Simulation summary

formula & space group & system & method & remark & result & expt. \\
\hline
protactinium pentachloride (PaCl₅) & C2/c & - & rVV10 & - & cell length a 7.782 Å; b-axis length 11.27 Å; lattice constant c 8.488 Å; lattice parameter β (conventional cell) 107.1 degrees & a = 7.97, b = 11.35, c = 8.36 Å (X-ray diffraction, on the paper's own axes) \\
LaPt₂GeSi(1 0 0) & P4/nmm & film 8.7 angstroms in thickness & PW91 & doubtful: it includes the strain energy of another functional's geometry & γ_surf 1.13 J/m2 & - \\
W2Mo2Te3Se5 & - & sheet & DFT (PBE) & doubtful: it includes the strain energy of another functional's geometry & mixing energy relative to isostructural WMoTe₄ and WMoSe₄ sheets -26.35 meV per atom & - \\
rock-salt TiN & Fm-3m & (110) surface, 7.4 Å film & DFT-LDA & - & mean nearest-neighbour distance 2.000 Å; distance between the top and bottom atomic planes of the slab 5.835 Å; minimum nearest-neighbour distance 1.956 Å & - \\
Sn₂GeSi₂CN₈ & Pm & - & DFT (PBE) & doubtful & harmonic average of the effective mass of holes over crystal directions 1.794 m_0 & - \\
Pt4Ni4Ge3Si5 & Pm & Fe substituting for Ni (next to 4 Pt and 6 Si), 1 in 8 & DFT (PBEsol) & - & cell length a 5.360 Å; b-axis length 3.497 Å; lattice constant c 11.81 Å; average distance from the dopant site to its 10 nearest neighbors 2.544 Å; relative change in volume per atom -0.314 % & - \\
HfZrSi₂O₈ & I4̄m2 & - & DFT-LDA & - & calculated E_gap 4.84 eV & - \\
ScHf2ZrN & Cmcm & - & PET-OMat-S (machine-learned potential) & - & ΔEf -0.73 eV/atom & - \\
NiAs-type manganese antimonide(101̄0) & - & film 10.6 angstroms in thickness & DFT (PBEsol) & - & magnetic moment per atom 1.67 μ_B/atom & - \\
W₃MoSi₈ & Cmmm & V_W× (site 2 of 2), supercell of 36 atoms & PW91 & - & electronic density of states near the Fermi level (within about 0.4 eV) 0.133 states/eV per atom & - \\
SrCuSb(112̄0) & P6₃/mmc & film 6.7 angstroms in thickness & DFT (PBEsol) & - & electron affinity χ 3.56 eV & - \\
PtCoCuNi₅ & I2₁2₁2₁ & - & PET-OMat-S (machine-learned potential) & - & transverse acoustic velocity vT in polycrystalline form 2.738 km s⁻¹; Debye characteristic temperature from elastic data 403.4 K & - \\